Simulation summary

tetragonal Co3Ru3MoTi in P-4m2, No. 115
functional: revTPSS
remark: doubtful: it includes the strain energy of another functional's geometry
formation energy from the elements: -0.10 eV atom⁻¹

rhombohedral Ga4PAs3 in R3m, No. 160
functional: GFN1-xTB (tight binding)
volume per atom: 23.6 Å³ per atom

orthorhombic GeSb2SeTe3 in Imm2, No. 44, at 1 GPa
functional: DFT-PBEsol
volume per atom: 29.2 Å³ per atom

trigonal Ge7Si in P3m1, No. 156, under biaxial strain of +1% in the (0001) plane
functional: GFN1-xTB (tight binding)
volume per atom: 24.4 Å³ per atom

hexagonal BiInNi4 in P-6m2, No. 187
functional: DFT-r2SCAN
formation energy from the elements: 0.12 eV atom⁻¹

monoclinic In3GaO6 in Cm, No. 8
functional: DFT-PBEsol
formation energy from the elements: -1.55 eV atom⁻¹

tetragonal Ni2Cu3 in P4/mmm, No. 123
functional: vdW-DF-cx
remark: doubtful
D(E) averaged from about 0.2 eV below to about 0.2 eV above EF: 0.906 states/eV per atom

tetragonal NbTiO4 in I-4m2, No. 119, ε_[110] = +0.8%, uniaxial
functional: DFT-r2SCAN
mean ε_trans: -0.356 %

rhombohedral Al2YLaO6 in R32, No. 155, ε_[0001] = +2%, uniaxial
functional: DFT-r2SCAN
total energy per atom referenced to zero strain: 4.578 meV per atom
axial stress under uniaxial loading (tensile positive): 7.154 GPa

trigonal V2Mn3In3O14 in P31m, No. 157
functional: PBE+U
length of lattice vector a: 9.520 Å
c lattice constant: 3.973 Å

tetragonal ScFeLa2O6 in P4/mmm, No. 123, at 5 GPa
functional: DFT-r2SCAN
D(E) averaged from about 0.2 eV below to about 0.2 eV above EF: 0.223 states/eV per atom
spin polarisation near the Fermi level: -24.47 %

hexagonal In2Ag3Au in P-6m2, No. 187, at 4 GPa
functional: DFT-PBEsol
volume per atom: 17.9 Å³ per atom

Ga2AlP3 in I-4m2, on the lattice of Ga2AlAs3
functional: HSE06@PBE
theoretical direct band gap: 1.689 eV

monoclinic GeSi2O6 in C2, No. 5, under biaxial strain of -0.5% in the (001) plane
functional: HSE06@PBE
theoretical direct band gap: 6.693 eV

cubic Al in Fm-3m, No. 225
functional: PBE+D3
volume per atom: 16.0 Å³ per atom
lab value: volume 16.41 Å³/atom (diffraction)

rhombohedral Nb2LiNaO6 in R3, No. 146, under biaxial strain of -2% in the (0001) plane
functional: DFT-PBEsol
electron effective mass: 1.27 m0

bcc Ta
functional: DFT-r2SCAN
D(E) averaged from about 0.2 eV below to about 0.2 eV above EF: 1.266 states/eV per atom
⟨vF⟩: 6.121 10⁵ m/s

Ge2TeSe, sheet
functional: DFT (LDA)
ionization energy: 4.68 eV

rhombohedral WGa3Al3O12 in R3, No. 146
functional: DFT-PBE
volume per atom: 9.8 Å³ per atom

trigonal Al2LuLaO6 in P-3m1, No. 164, at 5 GPa
functional: DFT-PBEsol
length of lattice vector a: 3.481 Å
c lattice constant: 11.29 Å
ρ_calc: 6.503 g/cm3
avg. NN distance rNN: 1.922 Å
⟨d⟩ from the La site to its 6 NNs: 2.325 Å

hexagonal ZnGeN2 in P-6m2, No. 187
functional: DFT (LDA)
remark: doubtful: it includes the strain energy of another functional's geometry
formation energy from the elements: 0.48 eV atom⁻¹

orthorhombic TiHfN in Cmmm, No. 65, under biaxial strain of -1.5% in the (001) plane
functional: DFT-PBEsol
volume per atom: 13.2 Å³ per atom

hexagonal Cu3PAs in P-6m2, No. 187
functional: PET-OMAD-S (machine-learned potential)
remark: without LO-TO splitting
highest-frequency Γ mode without LO–TO splitting: 426 cm-1

tetragonal CdK2F2Br2 in P4/mmm, No. 123
functional: SevenNet-l3i5+D3(BJ) (machine-learned potential)
remark: without LO-TO splitting
highest-frequency Γ mode without LO–TO splitting: 348 cm-1

B2 ZnY
functional: DFT (LDA)
volume per atom: 21.0 Å³ per atom
lab value: volume 22.90 Å³/atom (diffraction)

rock-salt ScS
functional: PET-OMAD-S (machine-learned potential)
polycrystalline P-wave velocity: 6.971 km s⁻¹
transverse elastic wave velocity in the polycrystal: 3.938 km s⁻¹
ΘD (elastic): 506.9 K

trigonal Zn2MgO3 in P-3m1, No. 164, under biaxial strain of +3% in the (0001) plane
functional: DFT-PBE
volume per atom: 10.4 Å³ per atom

monoclinic PbAg2O2 in C2/c, No. 15, under biaxial strain of -4.5% in the (001) plane
functional: CHGNet 0.3.0 (machine-learned potential)
total energy per atom referenced to zero strain: 5.843 meV per atom
average in-plane normal stress (+ tensile, − compressive): -1.174 GPa

CrAsS4, freestanding sheet, +2.25% equibiaxial in-plane strain
functional: HSEsol
remark: not the ground state
theoretical band gap: 1.63 eV

tetragonal WHfO5 in I4mm, No. 107
functional: DFT-PBEsol
remark: doubtful
hole effective mass (harmonic mean over directions): 1.560 m0

orthorhombic MoGeSi in Cmcm, No. 63, shear strain of +2.25% between the [100] and [010] directions
functional: DFT-PBE
avg. NN distance rNN: 2.637 Å
shortest Ge–neighbor distance in the first coordination shell: 2.635 Å
maximum first-shell Ge–neighbour separation r_max: 2.753 Å

rhombohedral AlGaSb2 in R3m, No. 160, at 0.5 GPa
functional: DFT-PBE
volume per atom: 29.8 Å³ per atom